First-principles data

Pb5S2Te3 (space group C2/m)
functional: HSE06
calculated band gap: 0.97 eV

ordered Mg<sub>0.5</sub>Zn<sub>0.5</sub>PtO<sub>3</sub> (space group R3, #146)
functional: AM05
remark: doubtful
average high-frequency dielectric constant: 9.912
n<sub>avg</sub> (long-wavelength limit, mean over directions): 3.148

MoCu<sub>2</sub>Ag (space group P4/mmm, #123)
functional: PBEsol
C<sub>13</sub>: 140.4 GPa
C<sub>33</sub>: 222.4 GPa
C<sub>44</sub>: 86.20 GPa
direction-averaged ω<sub>p</sub>: 6.111 eV
unscreened plasma energy in the basal plane: 6.905 eV
Drude plasma energy ħω_p along the c axis: 4.081 eV

Mg<sub>3</sub>TiRh<sub>4</sub> (space group P4/mmm, #123)
functional: AM05
heat of formation: -0.57 eV per atom

ScPtC<sub>2</sub> (space group P4/nmm, #129)
functional: HSE06
mean atomic volume: 12.2 Å^3/atom

Pt<sub>2</sub>Al<sub>3</sub> (space group R-3m, #166)
functional: MACE-MPA-0 (machine-learned potential)
heat of formation: -0.63 eV per atom
observed: Pt2Al3 (P-3m1): formation enthalpy = -475 kJ/mol (quoted from the de Boer and Pretorius compilations)

Cd4S2SeTe (space group R3m)
functional: r²SCAN
heat of formation: -0.71 eV per atom

KClF<sub>6</sub> (space group R-3, #148), uniaxial [11-20] strain of +1.5%
functional: PBEsol
static dielectric constant ε<sub>0</sub>: 14.2

LaYCu<sub>2</sub>O<sub>6</sub> (space group R32, #155)
functional: HSE06
remark: doubtful: the cell and its end members may not have kept one structure
LaCuO<sub>3</sub>–YCuO<sub>3</sub> mixing energy (R-3c endmembers as reference): 10.61 meV atom⁻¹

SiAsS (space group P-1, #2)
functional: LDA
remark: doubtful: it relaxed to a cell whose proportions differ from the given one's by over 8%; without LO-TO splitting
highest phonon wavenumber at q = 0 (without LO–TO splitting): 535 1/cm

MgLaZn<sub>2</sub>Cd (space group I-4m2, #119)
functional: PET-OMat-S (machine-learned potential)
C<sub>11</sub>: 53.52 GPa
C<sub>12</sub>: 61.60 GPa
C<sub>13</sub>: 37.60 GPa
C<sub>33</sub>: 92.80 GPa
C<sub>44</sub>: 33.11 GPa

Y<sub>3</sub>CuAl<sub>5</sub> (space group P-62m, #189)
functional: SCAN+rVV10
mean atomic volume: 20.0 Å^3/atom

CsClF2 (space group Pnnm)
functional: r2SCAN+D3(BJ)-ATM
average high-frequency dielectric constant: 2.212
n<sub>avg</sub> (long-wavelength limit, mean over directions): 1.487

VNbSiGe (space group Pmm2, #25), in the TiNbSiGe lattice
functional: PBEsol
calculated band gap: 0.00 eV

MgIn<sub>2</sub>O<sub>4</sub> (space group P2<sub>1</sub>/m, #11)
functional: HSE06
remark: doubtful: it includes the strain energy of another functional's geometry
heat of formation: -1.82 eV per atom

TiTaNb (space group I4mm)
functional: HSE06
heat of formation: 0.10 eV per atom